- Al₂HgS₄ in #82: DFT (PBE) (remark: doubtful) harmonic average of the effective mass of holes over crystal directions 0.532 m_e
- Mg₃AsP in #156, 1 + 1 superlattice: MACE-MPA-0 (machine-learned potential) ΔH_f -0.60 eV/atom
- AlGaN₂ in #26: DFT (PBE) calculated E_gap 3.06 eV
- Hg₂CdSTe₂ in #156: DFT (PBE) calculated E_gap 0.00 eV
- Pd₂SrGe₂ in #139: r2SCAN meta-GGA calculated E_gap 0.00 eV [experiment: band gap 0 eV (a metal, no gap)]
- VTiO₄ in #30: r2SCAN meta-GGA atomic volume 10.0 Å3/atom
- SnS₂, 2D sheet, two layers, parallel, S over a deeper S: PBE+D3(BJ) ionization energy 6.73 eV
- PdAu in P-6m2: DFT-LDA atomic volume 15.5 Å3/atom
- Ni₂YLaC₄ in #25, 2 + 2 superlattice: DFT (PBE) atomic volume 13.2 Å3/atom
- SnTaC₂ in #156, 4 + 4 superlattice: WC calculated E_gap 0.00 eV
- AlGa₃P₂SbAs in #6, 2 + 2 superlattice: PET-OMat-S (machine-learned potential) ΔH_f -0.31 eV/atom
- TaS₂, 2D sheet, two layers, turned 180°, S over S: DFT (PBE) E_vac − E_F 5.92 eV
- AlCdCuMn in #99: r2SCAN meta-GGA (remark: doubtful: it includes the strain energy of another functional's geometry) ΔH_f -0.09 eV/atom
- PdAg in #59, 2 + 2 superlattice: DFT (PBE) atomic volume 16.4 Å3/atom
- HfSe2, sheet: PBE0@PBE ionization energy 6.29 eV
- InTe, 2D sheet: optB86b-vdW calculated minimum vertical band gap 1.639 eV